{"compound": "L12 Ni3Mn", "space_group": "Pm-3m, cubic", "experiment": "volume = 11.60 Å³/atom (diffraction)", "method": "MACE-MPA-0 (machine-learned potential)", "atomic volume [Å³ per atom]": 11}
{"compound": "monoclinic ZnTiAs2S8", "space_group": "C2, monoclinic", "method": "r²SCAN+D3(BJ)", "atomic volume [Å³ per atom]": 22}
{"compound": "orthorhombic Co4HfZrSiGe3", "space_group": "Amm2, orthorhombic", "method": "DFT-PBE", "atomic volume [Å³ per atom]": 14}
{"compound": "fcc Pt", "experiment": "volume = 15.09 Å³/atom (diffraction)", "method": "DFT-PBE", "atomic volume [Å³ per atom]": 16}
{"compound": "3C-GaP", "experiment": "volume = 20.24 Å³/atom (diffraction)", "method": "SevenNet-0 (machine-learned potential)", "atomic volume [Å³ per atom]": 21}
{"compound": "rhombohedral InGaPAs", "space_group": "R3m, rhombohedral", "method": "PW91", "atomic volume [Å³ per atom]": 26}
{"compound": "SiGe7", "space_group": "P-43m", "method": "DFT (LDA)", "atomic volume [Å³ per atom]": 22}
{"compound": "hexagonal InTe", "space_group": "P63/mmc, hexagonal", "experiment": "InTe (Fm-3m): volume = 29.22 Å³/atom (diffraction)", "method": "PBE+D3(BJ)", "atomic volume [Å³ per atom]": 35}
{"compound": "delta-WN", "experiment": "volume = 10.23 Å³/atom (diffraction)", "method": "DFT-PBE", "atomic volume [Å³ per atom]": 10}
{"compound": "monoclinic Al4PSbAs2", "space_group": "Pm, monoclinic", "method": "RPBE", "atomic volume [Å³ per atom]": 25}
{"compound": "In2BAs3", "space_group": "P3m1", "method": "PET-MAD-S 1.6 (machine-learned potential)", "atomic volume [Å³ per atom]": 23}
{"compound": "tetragonal Sn3Ge2", "space_group": "P4/mbm, tetragonal", "method": "DFT-r2SCAN", "atomic volume [Å³ per atom]": 24}
{"compound": "RuB2", "space_group": "Pmmn", "experiment": "volume = 8.97 Å³/atom (diffraction)", "method": "DFT-r2SCAN", "atomic volume [Å³ per atom]": 9}
{"compound": "orthorhombic TaMoS4", "space_group": "Pmmn, orthorhombic", "method": "PBE+D3(BJ)", "atomic volume [Å³ per atom]": 18}
{"compound": "BaSrS3", "space_group": "I41md", "method": "DFT-r2SCAN", "atomic volume [Å³ per atom]": 28}
{"compound": "trigonal Mn3Ti2NbP6", "space_group": "P-31m, trigonal", "method": "DFT-PBE", "atomic volume [Å³ per atom]": 14}
{"compound": "trigonal SrZn2As2", "space_group": "P-3m1, trigonal", "method": "CHGNet 0.3.0 (machine-learned potential)", "atomic volume [Å³ per atom]": 23}
{"compound": "orthorhombic TiO2", "space_group": "Pnma, orthorhombic", "experiment": "TiO2 (P42/mnm): volume = 10.39 Å³/atom (300 K, diffraction)", "method": "MACE-MPA-0 (machine-learned potential)", "atomic volume [Å³ per atom]": 17}
{"compound": "WTiO4", "space_group": "Pmmm", "method": "PET-MAD-S 1.6 (machine-learned potential)", "atomic volume [Å³ per atom]": 11}
{"compound": "rhombohedral GeSb2Se4", "space_group": "R3m, rhombohedral", "method": "rev-vdW-DF2", "atomic volume [Å³ per atom]": 26}
{"compound": "cubic NaZnF3", "experiment": "NaZnF3 (Pnma): volume = 11.72 Å³/atom (293 K, diffraction)", "method": "SCAN", "atomic volume [Å³ per atom]": 13}
{"compound": "γ-Si3N4", "experiment": "Si3N4 (P63/m): volume = 10.39 Å³/atom (150 K, diffraction)", "method": "DFT-PBE", "atomic volume [Å³ per atom]": 8}
{"compound": "rhombohedral Si7Ge", "space_group": "R3, rhombohedral", "method": "GFN1-xTB (tight binding)", "atomic volume [Å³ per atom]": 20}
{"compound": "orthorhombic InGa3N2As2", "space_group": "Fmm2, orthorhombic", "method": "DFT-PBEsol", "atomic volume [Å³ per atom]": 17}
{"compound": "monoclinic Hf3GeSi2N8", "space_group": "Pm, monoclinic", "method": "DFT-PBEsol", "atomic volume [Å³ per atom]": 14}
{"compound": "monoclinic HfPt2Se5Te", "space_group": "Cm, monoclinic", "method": "r²SCAN+D3(BJ)", "atomic volume [Å³ per atom]": 24}
{"compound": "cubic BaCaSn2O6", "space_group": "Fm-3m, cubic", "method": "DFT-r2SCAN", "atomic volume [Å³ per atom]": 14}
{"compound": "zincite (ZnO)", "experiment": "volume = 11.90 Å³/atom (293 K, diffraction)", "method": "DFT-PBE", "atomic volume [Å³ per atom]": 12}
{"compound": "PdSe", "space_group": "P42/mmc", "experiment": "PdSe (P42/mbc): volume = 19.50 Å³/atom (153 K, diffraction)", "method": "DFT-PBEsol", "atomic volume [Å³ per atom]": 21}
{"compound": "monoclinic Sc4InAl3N8", "space_group": "P2/m, monoclinic", "method": "DFT-r2SCAN", "atomic volume [Å³ per atom]": 10}
{"compound": "cubic perovskite CaSnO3", "space_group": "Pm-3m", "experiment": "volume = 12.28 Å³/atom (diffraction)", "method": "DFT-PBE", "atomic volume [Å³ per atom]": 13}
{"compound": "In5Al3P3Sb5", "space_group": "Pm", "method": "DFT-r2SCAN", "atomic volume [Å³ per atom]": 29}